DFT results

Within r2SCAN+D3(BJ), C4H5F3O3 (space group P-1) (at 6 GPa) is found to have a volume of 7.7 Å³/atom. In experiments on C4H5F3O3 (P-1) at ambient pressure, the volume is 9.98 Å³/atom (100 K, diffraction).